- ordered Sc0.75Ga0.25N (space group Pm-3m, #221), on the lattice of Sc3InN4: PET-OMAD-S (machine-learned potential) longitudinal sound velocity vl (polycrystalline) 8.280 km/s, speed of sound (shear waves, polycrystal) 5.143 km/s, θD^el 747.1 K
- TiZnLa2O6 (space group Fm-3m, #225): SevenNet-l3i5 (machine-learned potential) longitudinal sound velocity vl (polycrystalline) 6.091 km/s, speed of sound (shear waves, polycrystal) 2.873 km/s, θD^el 415.4 K
- Fe (space group Fm-3m, #225): PET-OMat-S (machine-learned potential) longitudinal sound velocity vl (polycrystalline) 5.182 km/s, speed of sound (shear waves, polycrystal) 3.334 km/s, θD^el 500.4 K; vs experiment: Fe (Im-3m): longitudinal speed of sound 5.85 km/s (plate (bulk) velocity), transverse speed of sound 3.22 km/s (soft iron); Fe (α, bcc): Debye temperature 464 K (calorimetric, low-temperature limit)
- SbO2 (space group Fm-3m): PET-MAD-S 1.6 (machine-learned potential) longitudinal sound velocity vl (polycrystalline) 6.725 km/s, speed of sound (shear waves, polycrystal) 3.544 km/s, θD^el 511.9 K
- ZnHf (space group Pm-3m, #221): optB88-vdW longitudinal sound velocity vl (polycrystalline) 3.947 km/s, speed of sound (shear waves, polycrystal) 2.007 km/s, θD^el 255.4 K
- RhSb3 (space group Im-3): GGA-PBEsol longitudinal sound velocity vl (polycrystalline) 4.725 km/s, speed of sound (shear waves, polycrystal) 2.679 km/s, θD^el 304.5 K
- AlAg2Li (space group Fm-3m, #225): PET-MAD-S 1.6 (machine-learned potential) longitudinal sound velocity vl (polycrystalline) 4.367 km/s, speed of sound (shear waves, polycrystal) 2.361 km/s, θD^el 314.1 K
- HfGe (space group Fm-3m): SevenNet-0 (machine-learned potential) longitudinal sound velocity vl (polycrystalline) 3.792 km/s, speed of sound (shear waves, polycrystal) 1.776 km/s, θD^el 219.2 K
- Hf2SiN4 (space group Fd-3m, #227): MACE-MPA-0 (machine-learned potential) longitudinal sound velocity vl (polycrystalline) 7.108 km/s, speed of sound (shear waves, polycrystal) 4.059 km/s, θD^el 594.1 K
- B1 InN: CHGNet 0.3.0 (machine-learned potential) longitudinal sound velocity vl (polycrystalline) 4.231 km/s, speed of sound (shear waves, polycrystal) 2.062 km/s, θD^el 291.9 K; vs experiment: InN (P63mc): Debye temperature 660 K (calorimetric, fit over narrow temperature range, heat capacity Debye fit)
- L12 Au3Ni: EAM (force field) longitudinal sound velocity vl (polycrystalline) 3.534 km/s, speed of sound (shear waves, polycrystal) 1.497 km/s, θD^el 201.7 K
- Mn2LaCaO6 (space group Fm-3m, #225): MACE-MPA-0 (machine-learned potential) longitudinal sound velocity vl (polycrystalline) 7.472 km/s, speed of sound (shear waves, polycrystal) 4.159 km/s, θD^el 608.2 K
- MnCo2Ga (space group Fm-3m), on the lattice of MnCo2Sb: PET-OMat-S (machine-learned potential) longitudinal sound velocity vl (polycrystalline) 4.308 km/s, speed of sound (shear waves, polycrystal) 2.586 km/s, θD^el 357.4 K; vs experiment: unstrained MnCo2Ga (L21 full Heusler, Fm-3m): Debye temperature 360 K (single crystal, calorimetric, specific heat)
- SrLi2 (space group Fd-3m, #227): PET-OMat-S (machine-learned potential) longitudinal sound velocity vl (polycrystalline) 3.001 km/s, speed of sound (shear waves, polycrystal) 1.151 km/s, θD^el 122.0 K
- ScN (space group Fm-3m, #225), on the lattice of InN: PET-OMat-S (machine-learned potential) longitudinal sound velocity vl (polycrystalline) 8.098 km/s, speed of sound (shear waves, polycrystal) 5.174 km/s, θD^el 718.1 K; vs experiment: unstrained ScN (Fm-3m): Debye temperature 721 K
- Pd: GFN1-xTB (tight binding) longitudinal sound velocity vl (polycrystalline) 3.793 km/s, speed of sound (shear waves, polycrystal) 0.871 km/s, θD^el 118.0 K; vs experiment: longitudinal speed of sound 4.599 km/s (298 K, quasi-isotropic), transverse speed of sound 1900 m/s (fcc), Debye temperature 274 K (compiled low-temperature limit)